Simulation summary

Within HSEsol, GeSe2S (#33) is found to have a calculated Eg (direct) of 2.54 eV, a mass per unit volume of 4.19 g/cc and an energy above the lowest-energy combination of other phases of 28 meV/atom.
Within r2SCAN meta-GGA, Er2Al3N5 (P2/m) (remark: 4f levels left out) is found to have a calculated Eg (direct) of 0.84 eV.
Y2ZnGeO6 (#5) was studied in r2SCAN meta-GGA, where its calculated Eg (direct) equals 3.35 eV.
Within HSE06 hybrid DFT, P2O5 (#11) is found to have a calculated Eg (direct) of 7.06 eV.
AgInS2 (P21/m) was studied in HSE06 hybrid DFT, where its calculated Eg (direct) equals 1.99 eV. Measurements on AgInS2 (chalcopyrite, I-42d) find a band gap of 1.87 eV (300 K).
Within r2SCANh, Rh2WO6 (P42/mnm) is found to have a calculated Eg (direct) of 0.99 eV, a mass per unit volume of 8.38 g/cc and an energy above the lowest-energy combination of other phases of -10 meV/atom.
Within HSE06 hybrid DFT, CsCe(BO3)(CO3) (#2) is found to have a calculated Eg (direct) of 3.15 eV.
Within HSE06 hybrid DFT, MnInO(AsO4) (C2/c) is found to have a calculated Eg (direct) of 2.34 eV.
Fe2TiO5 (C2/m) was studied in r2SCAN+U, where its calculated Eg (direct) equals 2.62 eV. When Fe2TiO5 (alloy, Cmcm) is measured, the smallest direct gap is 2.16 eV (diffuse reflectance).
RbKAgO(NO3) (#29) (spin-paired calculation) was studied in r2SCAN meta-GGA, where its calculated Eg (direct) equals 0.99 eV.
Within r2SCAN+rVV10, BiSnGeO5 (#80) is found to have a calculated Eg (direct) of 1.46 eV.
Within r2SCAN+rVV10, 1T-ZrSe2 (#164) is found to have a calculated Eg (direct) of 1.34 eV. Measurements on it find a smallest direct gap of 1.61 eV.